crystal, symmetry, theory, remark, result, measured
Mn5Rh6In, Immm, r²SCAN, -, atomic volume 14 A^3/atom, -
Ca2MgNi4As3, P-4m2, r²SCAN, -, Ca 3d partial density of states at the Fermi level per eV per Ca atom 0.31; Ni 3d partial density of states at the Fermi level per eV per Ni atom 0.73; As 4s partial density of states at the Fermi level per eV per As atom 0.032; As 4p partial density of states at the Fermi level per eV per As atom 0.42, -
PtCu5, Cmmm, r²SCAN, -, calculated bandgap energy 0.0 eV, -
Ti2FeNi, P4/mmm, r²SCAN, -, titanium 3d occupation number per atom 2.9; occupied Ti 3d band centre relative to E_F -2.31 eV; iron 3d occupation number per atom 6.9; occupied Fe 3d band centre relative to E_F -2.14 eV; nickel 3d occupation number per atom 8.8; occupied Ni 3d band centre relative to E_F -2.54 eV, -
MgIn5Ga4, P4/mmm, r²SCAN, -, E_f 0.1 eV per atom, -
YAg2In, P63/mmc, r²SCAN, -, reflectivity for light of wavelength 450 nm 45 %; reflectivity for light of wavelength 550 nm 48 %; reflectivity for light of wavelength 633 nm 44 %; reflectivity for light of wavelength 650 nm 43 %, -
orthorhombic SiS2, Ibam, r2SCAN+rVV10, -, atomic volume 24 A^3/atom, volume = 24.96 Å³/atom (diffraction)
TiMoP2, Imm2, r²SCAN, -, minimum molybdenum–phosphorus bond distance d_min 2.44 angstrom; minimum titanium–phosphorus bond distance d_min 2.47 angstrom, -
Cs2Y2Bi2S, I4/mmm, r2SCAN+rVV10, -, cesium 5p occupation number per atom 6.0; occupied Cs 5p band centre relative to E_F -9.66 eV; yttrium 4d occupation number per atom 1.9; bismuth 6s occupation number per atom 1.7; occupied Bi 6s band centre relative to E_F -10.01 eV; bismuth 6p occupation number per atom 4.2, -
Ni2BiS, Pmma, r2SCAN+rVV10, elastically unstable, density 8.48 g/cc, -
ZrPd2Au2, C2/m, r²SCAN, -, "plasma frequency 4.02 eV; root-mean-square Fermi velocity 4.98 ×10⁵ m/s; product of electrical resistivity ρ and carrier mean free path λ 15.7 ×10⁻¹⁶ Ω m²; ħω_p,min 3.55 eV; largest intraband plasma frequency 4.49 eV; best-axis ρλ 12.0 ×10⁻¹⁶ Ω m²", -
BaCaPt2As2, P-3m1, r²SCAN, -, Ba 5d partial density of states at the Fermi level per eV per Ba atom 0.34; Ca 3d partial density of states at the Fermi level per eV per Ca atom 0.25; Pt 5d partial density of states at the Fermi level per eV per Pt atom 0.61; As 4s partial density of states at the Fermi level per eV per As atom 0.028; As 4p partial density of states at the Fermi level per eV per As atom 0.81, -
FrCu2ICl2, P21/m, r2SCAN+rVV10, -, average Fr Bader charge 0.87 e; average Cu Bader charge 0.47 e; average I Bader charge -0.38 e; average Cl Bader charge -0.72 e, -
BaPdO(AsO4), C2/c, r²SCAN, -, arsenic 4p occupation number per atom 1.2; centroid of the occupied As 4p PDOS (E_VBM = 0) -4.81 eV; oxygen 2p occupation number per atom 5.0; centroid of the occupied O 2p PDOS (E_VBM = 0) -2.81 eV, -
Zr5Ti, P-62m, r²SCAN, -, calculated bandgap energy 0.0 eV, -
KNi(SO4)2, P-3, r2SCAN+U, -, energy above the convex hull 54 meV per atom; density 3.09 g/cc, -